First-principles data

- Pt3NiGeSi3 (Pm): PW91 formation energy per atom -0.52 eV per atom
- LiCrS2 (P-3m1): PBEsol+U (remark: not the ground state) largest local spin magnetic moment μ_spin 2.864 μB; vs measured: ordered moment 2.26 μB (powder, for Cr, neutron diffraction)
- copper (Fm-3m): DFT (r2SCAN) volume 11.5 Å³ per atom; vs measured: volume 11.81 Å³/atom (diffraction)
- SnO2 (C2221): HSEsol calculated Eg 3.68 eV; vs measured: SnO2 (P42/mnm): band gap 3.3 eV (powder, diffuse-reflectance absorption edge)
- delta-tantalum(III) nitride: LAK density of electronic states g(E) within roughly 0.2 eV on either side of the Fermi level 0.388 states/eV per atom
- PtPdGeSi (Pm), +2.4% uniaxial strain along [100]: DFT (r2SCAN) d_max from Ge to its first coordination shell 2.962 Å, ⟨ε⊥⟩ -0.834 %
- Sn2SSe, sheet: rSCAN electron affinity (EA) 3.22 eV
- K2P4S7 (C2/c): PET-OMAD-S (machine-learned potential) volume 24.0 Å³ per atom
- Zr3CrN4 (Pm-3m): DFT (PBEsol) net magnetic moment μ 0.38 μB per atom
- Zn5S3Te2 (C2), uniaxial strain ε = +1% along [010]: PET-OMat-S (machine-learned potential) volume 23.7 Å³ per atom
- titanium orthosilicate (F-43m): DFT-LDA calculated Eg (direct) 4.441 eV
- LaCo2Ga2 (P4/nmm): DFT (PBE) volume 17.4 Å³ per atom
- ramsdellite manganese(IV) oxide: DFT (PBE) d_max from O to its first coordination shell 1.926 Å
- Cd2SnGeO6 (R3): DFT (PBE) (remark: doubtful) one-third of the trace of the high-frequency dielectric tensor 5.552, polarization-averaged long-wavelength refractive index 2.356
- willemite-II trisilicon tetranitride, uniaxial strain ε = -2% along [111]: DFT (r2SCAN) strain energy 6.634 meV/atom, σ (uniaxial, tension positive) -11.21 GPa
- W2SeTe3 (P-3m1), P-3m1 order with 5% unlike pairs: DFT-LDA calculated Eg 0.24 eV
- In3AlO6 (R3), (10-10) in-plane biaxial strain of +1.2%: DFT (PBE) calculated Eg (direct) 1.548 eV
- SnGeSi14 (P-42m): GFN1-xTB (tight binding) bulk modulus 83 GPa
- HfZrMo2C4 (C2/m), (001) biaxial strain, ε∥ = -2.4%, ε⊥ = 0: DFT (PBEsol) density of electronic states g(E) within roughly 0.2 eV on either side of the Fermi level 0.313 states/eV per atom, strain energy 32.31 meV/atom, average in-plane normal stress (+ tensile, − compressive) -20.31 GPa
- CsGeI2Br (Pmmm): GLLB-SC direction-averaged hole mass mh (harmonic mean) 0.412 m_e
- BaHgS2 (R-3m): DFT (PBEsol) (remark: doubtful) calculated Eg (direct) 2.935 eV
- Pb2ZrTaO6 (P4/mmm): AM05 volume 13.7 Å³ per atom
- Al6P5N (P31m), (0001) in-plane biaxial strain of +1.2%: DFT (PBEsol) static dielectric constant 11.6
- GePN3 (Amm2), at the lattice parameters of SnPN3: PBE0@PBE calculated Eg 2.19 eV
- MgFeO3 (R-3), (0001) in-plane biaxial strain of +3%: DFT (PBE) cell length a 5.103 Å, c 13.40 Å, mass density 4.225 g/cc, average nearest-neighbor distance 1.943 Å, shortest O nearest-neighbour distance 1.914 Å, d_max from O to its first coordination shell 2.217 Å
- VNiSi (F-43m): DFT (PBE) density of electronic states g(E) within roughly 0.2 eV on either side of the Fermi level 1.325 states/eV per atom, spin polarization around the Fermi energy 83.51 %, largest local spin magnetic moment μ_spin 0.817 μB
- Mn2PdZn (P4/mmm), at the lattice parameters of Mn2AuZn: LDA (VWN) net magnetic moment μ 1.96 μB per atom
- Cr3NiPb4 (P-3m1): DFT-LDA (remark: doubtful) calculated Eg 0.00 eV
- In3GaO6 (R32), (10-10) in-plane biaxial strain of +0.75%: DFT (PBEsol) strain perpendicular to the (10-10) plane -0.662 %
- SnMoSSe3 (P3m1): DFT (r2SCAN) calculated Eg 0.00 eV
- BiSbTe3, atomically thin sheet: PBE+D3(BJ) direction-averaged hole mass mh (harmonic mean) 0.546 m_e
- Ge2Si3 (C2/m), (001) in-plane biaxial strain of +2.4%: GFN1-xTB (tight binding) strain energy 10.04 meV/atom, average in-plane normal stress (+ tensile, − compressive) 2.831 GPa